Computed values

* In₄Se₃S (space group R3m), +2% biaxial strain in the (0001) plane: DD-r2SCANH calculated smallest direct gap 1.150 eV
* lithium magnesium mercury antimonide Li₂MgHgSb₂ (space group P-4m2): PET-OMAD-S (machine-learned potential) ΔEf -0.4 eV/atom
* NbCo₂Cu intermetallic (space group Fm-3m), +0.75% biaxial strain in the (001) plane: PET-OMAD-S (machine-learned potential) (remark: without LO-TO splitting) highest-frequency Γ mode without LO–TO splitting 240 cm^-1
* Pd₅PtAg₂ intermetallic (space group Immm): PBEsol longitudinal sound velocity vl (polycrystalline) 4.637 km s⁻¹, transverse acoustic velocity vT in polycrystalline form 2.249 km s⁻¹, elastic Debye temperature θD 305.0 K
* ZrScGe₂As₂ (space group P4mm): MACE-MPA-0 (machine-learned potential) ΔEf -0.7 eV/atom
* calcium aluminum silicide Ca₂AlSi (space group Amm2): PET-MAD-S 1.6 (machine-learned potential) lowest q = 0 optical phonon frequency ν_opt (minus sign if imaginary) 155.7 cm^-1
* Cu2As (space group Fm-3m): r2SCAN ΔEf 0.0 eV/atom
* PbGe4O9 (space group C2): HSE06 volume per atom 13 Å3/atom [experiment: volume 12.59 Å³/atom (diffraction)]
* AlBN₂ (space group Pmc2₁): DSH calculated smallest direct gap 6.767 eV
* XA-type CoFe₂Si, +1.5% biaxial strain in the (001) plane, other dimensions held: PET-OMat-S (machine-learned potential) (remark: without LO-TO splitting) highest-frequency Γ mode without LO–TO splitting 301 cm^-1
* MgTiIrTl (space group F-43m): LDA (remark: without LO-TO splitting) highest-frequency Γ mode without LO–TO splitting 299 cm^-1
* TaPt₂ intermetallic (space group Cmcm): HSE06 volume per atom 16 Å3/atom [experiment: volume 15.90 Å³/atom (diffraction)]
* copper titanium arsenide CuTi₂As₃ (space group P-4m2): LDA DOS within ~0.2 eV of EF 0.546 states/eV per atom
* Zr₂VZn intermetallic (space group P4/mmm): TM calculated E_gap 0.0 eV
* LaEuPd₆Au₄ intermetallic (space group Immm): PBEsol (remark: without LO-TO splitting) highest-frequency Γ mode without LO–TO splitting 248 cm^-1
* L12 Pt₃Zn (space group Pm-3m): HSE06 calculated E_gap 0.0 eV